Calculations on NbSiC2 (P6_3mc) (at 4 GPa) with DFT (r2SCAN) yield a cell volume per atom of 12.1 Å³ per atom.
Calculations on Zn2SeTe (Pmn21) (Pm order with 50% unlike pairs) with DFT-PBEsol yield a cell volume per atom of 25.0 Å³ per atom.
With PET-OMat-S+D3(BJ) (machine-learned potential), we obtain for LaAgSe2 (P2_12_12_1) a B_0 of 49 GPa.
Calculations on Li2IrO3 (C2/m) (+1% uniaxial strain along [001]) with vdW-DF-cx yield a maximum site-projected spin moment of 0.544 μ_B, a ΔE vs. the undeformed cell of 0.198 meV per atom and a uniaxial stress σ (positive in tension) of 0.523 GPa. Experiment gives Li2IrO3 (Fddd) an ordered moment of 0.47 μB (for Ir, for a moment that rotates on an ellipse, at 5.6 K, by neutron diffraction, on a powder).
Calculations on ordered Sn0.25Si0.75O2 (P2/m) with DFT-PBEsol yield an enthalpy of formation of -2.45 eV/atom.
With DFT (r2SCAN), we obtain for In4N3As (Pmm2) (remark: doubtful: the k-mesh, or the interpolation on it, may be too coarse) a mean density of states in a window of roughly ±0.2 eV centred on E_F of 0.095 states/eV per atom.
With hybrid DFT (HSE06), we obtain for a sheet of TlGaSSe a calculated lowest direct bandgap of 1.927 eV.
Calculations on a two-dimensional structure of HfSe2 (-1% biaxial strain in its plane) with DFT-PBEsol yield a ΔE vs. the undeformed cell of 2.649 meV per atom and an average in-plane stress (tensile positive) of -1.143 N/m.
Calculations on AlAgCu2 (P-3m1) with DFT-PBEsol yield a D_calc of 7.917 g/cc, a mean nearest-neighbor separation of 2.587 Å, a cell parameter a of 2.754 Å, a c-axis length of 8.367 Å and a mean Al-site bond distance (CN = 12) of 2.649 Å.
With DFT (r2SCAN), we obtain for GeSi2 (P-3m1) (-3.6% biaxial strain in the (0001) plane, other dimensions held) a ΔE vs. the undeformed cell of 42.47 meV per atom and a mean in-plane stress (negative in compression) of -9.731 GPa.
Calculations on YSc2InN4 (P4mm) (at 2.5 GPa) with revPBE yield an electron effective mass of 0.28 m₀.
With PET-OMat-S (machine-learned potential), we obtain for Fe2Co5Ni (P4/mmm) (-1% uniaxial strain along [001]) a cell volume per atom of 11.0 Å³ per atom.
With DFT (LDA), we obtain for TiZr2O6 (Immm) a longest Ti–neighbour distance in the first coordination sphere of 2.115 Å.
With DFT (LDA), we obtain for MnV (Pm-3m) a mean density of states in a window of roughly ±0.4 eV centred on E_F of 0.512 states/eV per atom.
With DFT-PBEsol, we obtain for ordered Ge0.5Si0.5O2 (Cmmm) (on the lattice of SnSiO4) a calculated lowest direct bandgap of 1.089 eV.
With SevenNet-l3i5 (machine-learned potential), we obtain for Sn3Ti3P8 (P-6) (at 1 GPa) a cell volume per atom of 24.5 Å³ per atom.